| Formula | Space group | Case | measured | Theory | Calculated electronic band gap [eV] |
|---|---|---|---|---|---|
| scheelite-type VYO4 | I4_1/a | biaxially strained by -1.2% in the (100) plane | unstrained VYO4 (zircon, I41/amd): band gap = 3.8 eV (single crystal, optical absorption and reflectance) | HSE06 hybrid DFT | 4.45 |
| monoclinic TaInO4 | - | - | - | SCAN+rVV10 | 4.16 |
| Hg2OS | I-42d | - | - | HSE06 hybrid DFT | 0.00 |
| Ag2HgSnS2Se2 | P1 | P1 order with 67% unlike pairs | - | DFT (PBEsol) | 0.00 |
| Re2Se3Te | P-6m2 | - | - | rev-vdW-DF2 | 0.00 |
| Sn2ZrS2Se4 | Cm | 2 GPa | - | r2SCAN+D3(BJ) | 0.41 |
| BiAu6Sc | P4/mmm | - | - | HSEsol | 0.00 |
| AlIn4P3Sb2 | Imm2 | 2 GPa | - | HSE06 hybrid DFT | 0.91 |
| NiRh5Fe2 | I4/mmm | - | - | PBEsol+DMFT | 0.00 |
| PbGaCa | P6_3/mmc | - | - | OFR2 | 0.00 |
| ScAgHfS4 | Imma | -3% uniaxial strain along [010], other dimensions held | - | HSE06 hybrid DFT | 1.61 |
| Fe3Ni7 | C2/m | +1.5% biaxial strain in the (001) plane | - | HSE06 hybrid DFT | 0.00 |
| Co3HfB2 | P6/mmm | same cell size and shape as VCo3B2 | - | HSE06 hybrid DFT | 0.00 |
| Ga2Au2Pd3 | C2/m | uniaxial strain ε = -3% along [001] | - | DFT (PBEsol) | 0.00 |
| Ge3Cl4Br2 | P-3m1 | same cell size and shape as Sn3Cl4Br2 | - | GLLB-SC | 3.72 |
| SnPu3 | P4mm | biaxially strained by +1% in the (100) plane | - | r2SCAN meta-GGA | 0.00 |
| γ-TeO2 | P212121 | - | TeO2 (P41212): optical gap = 3.5 eV | HSE06 hybrid DFT | 4.25 |
| Ge2H6O2Se | Cmcm | same cell size and shape as Ge2H6O2S | - | HSE03 | 3.59 |
| C6H5BrN2 | P-1 | - | - | HISS+SOC | 3.37 |
| TaLuO4 | Cmc2_1 | under uniaxial strain of +3% in the [001] direction, other dimensions fixed | - | DFT (PBEsol) | 3.46 |
| CCl3F3Pb | C2/m | - | - | B3PW91 | 4.15 |
| Ru5NbSi4 | P4/mmm | - | - | DFT (PBEsol) | 0.00 |
| RuSn8 | P-62m | - | - | HSE06 hybrid DFT | 0.00 |
| SnAt2 | R-3m | same cell size and shape as PbAt2 | - | DD-r2SCANH | 1.93 |